DFT results

HfNb2N (P4/nmm) | PET-OMAD-S (machine-learned potential) | volume 15 Å³/atom
Mo4Rh2CoNi (Pmm2), 1 + 1 superlattice | SevenNet-0 (machine-learned potential) | volume 14 Å³/atom
TaFe2Pt (P4/mmm) | DFT (PBEsol) | volume 13 Å³/atom
AlTe (aluminum monotelluride) (P6_3/mmc) | DFT (LDA) | volume 24 Å³/atom
Au4CuIn (Cmmm) | PET-OMat-S (machine-learned potential) | volume 18 Å³/atom
Ti2Al3Pt3 (R-3m), superlattice with 2/2 periodicity | hybrid DFT (HSE06) | volume 15 Å³/atom
NaLiPbGeCl6 (R3) | PET-OMat-S (machine-learned potential) | volume 29 Å³/atom
TiNi4 (R-3m) | EAM (force field) | volume 12 Å³/atom
La4Pd4CuAg (Pmma), superlattice with 2/2 periodicity | PET-OMat-S (machine-learned potential) | volume 24 Å³/atom
U2BiSbTe2 (P2_1/m), superlattice with 2/2 periodicity | MACE-MPA-0 (machine-learned potential) | volume 29 Å³/atom
post-perovskite magnesium metagermanate (Cmcm) | MACE-MPA-0 (machine-learned potential) | volume 9 Å³/atom [expt.: MgGeO3 (C2/c): volume = 10.88 Å³/atom (293 K, diffraction)]
Ti6TlInN2 (P4/mmm), 1 + 1 superlattice | PET-OMat-S (machine-learned potential) | volume 15 Å³/atom